Ga2TeSe [P-6m2], ε = +2.4% along [11-20], all other strain components zero; r2SCAN+D3(BJ); calculated band gap: 0.4 eV [expt.: GaTe0.5Se0.5 (alloy, monoclinic, C2/m): band gap = 1.8 eV (nanostructure, photoluminescence)]
MgCdSSe [Pmn2_1]; RS-DDH; calculated band gap: 3.3 eV
ilmenite-type zinc metatitanate [R-3], ε_biax = +2.4% in the (0001) plane, all other strains zero; rigid-ion Morse (force field); E(ε) − E(0): 16.07 meV per atom; avg. in-plane stress (+ = tension): 9.794 GPa
Ti2MoSiC4 [P3m1]; r2SCAN; mass density: 4.514 g/cm3; mean NN distance: 1.962 Å; a: 3.248 Å; unit-cell parameter c: 10.79 Å; mean distance d_avg of the 4 nearest atoms from the Mo site: 2.032 Å
Ca4AsSbO [I4mm]; MACE-MPA-0 (machine-learned potential); C44: 30.25 GPa; polycrystalline Poisson's ratio ν (Hill average): 0.214; longitudinal sound speed in the polycrystalline material: 4.984 km s⁻¹; polycrystalline transverse sound velocity: 3.005 km s⁻¹; θD^el: 338.5 K
Cd3MgS2Se2 [R3m]; PET-MAD-S 1.6 (machine-learned potential); enthalpy of formation: -0.9 eV per atom
NiAs-type barium oxide; DD-r2SCANH; calculated band gap: 4.5 eV [expt.: BaO (Fm-3m): band gap = 4.2 eV (single crystal)]
HgPb2SSe2 [P3m1]; r2SCAN+SOC; directional harmonic mean hole mass ⟨1/mh*⟩⁻¹: 0.232 m_e
Ag2Cu2TiSe4 [I-42m], on the lattice of Ag2Cu2TiS4; MS-PBEl; calculated band gap: 1.5 eV
Zn2BaCs2Se3S [Cm]; PET-OMat-S (machine-learned potential); enthalpy of formation: -1.2 eV per atom
Y5LaCl6 [Cm]; SevenNet-l3i5 (machine-learned potential) (remark: doubtful: it includes the strain energy of another functional's geometry); alloy formation enthalpy from the R-3m parent compounds YCl and LaCl: 16.81 meV per atom
cubic perovskite NbBaO3; PBEsol+DMFT; maximum PM-phase persistent d-shell moment: 0.206 μ_B; max. d-shell μ_inst: 1.488 μ_B; quasiparticle mass renormalization: 1.243